| Compound | Symmetry | Case | Method | Remark | Result | experiment |
|---|---|---|---|---|---|---|
| Al$_{2}$Ga$_{6}$P$_{7}$As | P3m1 | neutral V$_{\mathrm{Ga}}$ defect (site 5 of 6), 48-atom host supercell | DFT (r2SCAN) | - | average outward movement of the atoms coordinating the defect site -0.157 Å; largest host-atom relaxation distance 0.314 Å | - |
| PtPdGeSi | Pmn21 | (100) surface, 7.2 Å film | DFT-PBEsol | - | near-Fermi-level density of states (DOS, window half-width ≈ 0.2 eV) 0.443 states/eV per atom | - |
| CrPdO$_{2}$ delafossite | - | - | DFT-PBE | not the ground state | cell parameter a 2.973 Å; cell parameter along the c axis 18.12 Å | a = 2.923, c = 18.093 Å (delafossite, 300 K, hexagonal setting, synchrotron X-ray powder diffraction) |
| fcc Ni | - | Cu$_{\mathrm{Ni}}$ defect, substitution level 1/27 | DFT-PBE | - | cell parameter a 3.522 Å; average distance from the dopant site to its 12 nearest neighbors 2.500 Å; atomic volume change ΔΩ/Ω$_{0}$ 0.276 % | - |
| Co$_{2}$Sb (100) surface | P4/nmm | 3.7 Å slab | DFT (LDA) | - | magnetic moment per atom 0.8 μB per atom | - |
| Ge$_{2}$Sc$_{2}$SeTe$_{4}$ | Cm | Sn$_{\mathrm{Sc}}$ defect (next to 2 Se and 4 Te), substitution level 1/8 | DFT (r2SCAN) | - | energy of substitution 3.2 eV | - |
| alpha-PbO | P4/nmm | - | DFT (r2SCAN) | doubtful: it includes the strain energy of another functional's geometry | formation energy per atom -1.3 eV atom⁻¹ | formation enthalpy -219 kJ/mol (litharge, 298 K) |
| rhombohedral perovskite GaLaO$_{3}$ | - | - | DFT-PBE | - | cell parameter a 5.595 Å; cell parameter along the c axis 13.46 Å; crystallographic density D$_{x}$ 7.006 g/cm³; mean NN distance 2.086 Å; closest atom–atom distance 2.004 Å | a = 5.543, c = 13.437 Å (trigonal); GaLaO3 (perovskite, Pnma): density 7.208 g/cm³ (from unit-cell volume) |
| Ti | Fm-3m | (110) surface, 5.7 Å film | PET-OMat-S (machine-learned potential) | - | surface energy γ 1.8 J/m2 | Ti (phase not stated): mean surface energy 1.69 J/m² (solid-vapor, at the melting point) |
| HgMg$_{2}$S$_{2}$Se | P3m1 | Sb$_{\mathrm{Se}}$ defect, substitution level 1/4 | DFT-PBEsol | doubtful: the moment doesn't fit the electron count, so bands are partly filled on this k-mesh | total spin magnetic moment of the cell 0.555 Bohr magnetons; maximum local spin moment 0.102 Bohr magnetons | - |
| MoW$_{2}$Si$_{6}$ (100) surface | C2/m | 3.9 Å slab | MACE-MPA-0 (machine-learned potential) | - | surface energy γ 2.1 J/m2 | - |
| Sn$_{2}$TiZrSe$_{8}$ | P2/m | - | PBE+D3(BJ) | - | formation energy per atom -0.7 eV atom⁻¹ | - |
| RuAl | R-3m | - | MS2 | - | near-Fermi-level density of states (DOS, window half-width ≈ 0.4 eV) 0.712 states/eV per atom | - |
| ordered BaSe$_{0.75}$S$_{0.25}$ | Pm-3m | - | PET-OMat-S (machine-learned potential) | - | incompressibility 37 GPa | - |
| HfSiSe | P4/nmm | neutral Si vacancy, 24-atom cell | DFT-PBE | - | average outward movement of the atoms coordinating the defect site -0.003 Å; largest host-atom relaxation distance 0.058 Å | - |
| NiPt | R-3m | (11-20) surface, 6.7 Å film | DFT-PBEsol | - | magnetic moment per atom 0.5 μB per atom | - |